D03 Fe3Ga: theory against experiment

Lattice constant a. Measurements give 5.812 Å. Calculations give 5.912 Å with hybrid DFT (HSE06), 5.667 Å with DFT (PBEsol), 5.895 Å with r2SCAN0, 5.911 Å with PBE0, 5.942 Å with LAK, 5.794 Å with DFT (r2SCAN), 5.856 Å with r2SCANh, 5.766 Å with r2SCAN+D3, 5.594 Å with DFT-LDA, 5.757 Å with DFT (PBE), 5.815 Å with BEEF-vdW, 5.74 Å with optB88-vdW, 5.708 Å with optB86b-vdW and 5.854 Å with BLYP.